formula; symmetry; case; method; remark; result; expt.
Na3TaF8; C2/c; at 4 GPa; r²SCAN; -; "lattice parameter a 11.20 angstrom; b-axis length 5.198 angstrom; lattice constant c 10.74 angstrom; D_calc 4.915 g cm⁻³; average nearest-neighbor distance 2.048 angstrom; shortest Ta–neighbor distance in the first coordination shell 1.979 angstrom"; Na3TaF8 (C2/c): a = 11.52, b = 5.38, c = 11.21 Å (X-ray diffraction, on the paper's own axes)
In4NAs3; P3m1, No. 156; uniaxial strain ∥ [0001]: +3%; r²SCAN; -; average transverse strain -0.769 %; -
Mg2Pt9Ir; P4/mmm, No. 123; -; TM; doubtful; volume per atom 14.9 Å³/atom; -
Au2Al2C3; R3m, No. 160; -; r²SCAN+D4; -; DOS near EF (about ±0.2 eV) 0.393 states/eV per atom; -
FeSnAl; I4mm; -; GGA-PBEsol; -; "D_calc 7.325 g cm⁻³; average nearest-neighbor distance 2.604 angstrom; lattice parameter a 3.277 angstrom; lattice constant c 8.508 angstrom; average Sn-site bond length (10 nearest neighbors) 2.770 angstrom"; -
Sc4SbS2; Cmcm, No. 63; biaxially strained by -4.5% in the (001) plane, cell otherwise fixed; r²SCAN; -; "average nearest-neighbor distance 2.502 angstrom; shortest Sb–neighbor distance in the first coordination shell 2.797 angstrom; longest Sb–X distance (X = first-shell neighbor) 2.866 angstrom"; -
NaSrSb; P63/mmc, No. 194; uniaxial strain ∥ [1-100]: +1%; rSCAN; -; volume per atom 32.0 Å³/atom; -
ordered Mg0.25Cd0.25Hg0.5Se; R3m, No. 160; -; r²SCAN; -; volume per atom 28.6 Å³/atom; -